Experimentally, Sb2O3 (Fd-3m) has a volume of 17.10 Å³/atom (diffraction). With PBE+D3, we obtain for senarmontite (Sb$_2$O$_3$) a mean atomic volume of 17.1 A^3/atom. Calculations on cubic perovskite CoRbF$_3$ with BLYP yield a frequency of the highest optical mode at Γ with LO–TO splitting of 397 1/cm. Calculations on MoOCl$_2$ (C2/m) with DFT (r2SCAN) yield a Mo spin magnetic moment m$_s$ of 0.58 Bohr magnetons. As measured, CuF2 (P21/c) has an ordered moment of 0.75 μB (monoclinic distorted rutile, for Cu, neutron powder diffraction). Calculations on monoclinic CuF$_2$ with DFT (LDA) yield a Cu spin magnetic moment m$_s$ of 0.53 Bohr magnetons. Calculations on Li2GeO3 (Cmc21) with PBEsol, harmonic, on the crystal relaxed again in that (remark: without LO-TO splitting) yield a highest phonon wavenumber at q = 0 (without LO–TO splitting) of 785 1/cm. With r²SCAN-L, we obtain for MoPt2-type Pt$_2$V a V spin magnetic moment m$_s$ of 0.00 Bohr magnetons. With DFT (PBEsol), we obtain for rock-salt CaS (Fm-3m) (on the r2SCAN structure) (remark: on the structure from r²SCAN, of the electrons alone, at long wavelengths) a refraction index of 2.26 and a linear birefringence of 0.000. With PBE+U, we obtain for MnPb$_2$O$_4$ (P$\bar{4}$2$_1$c) an E$_{form}$ of -1.54 eV atom⁻¹.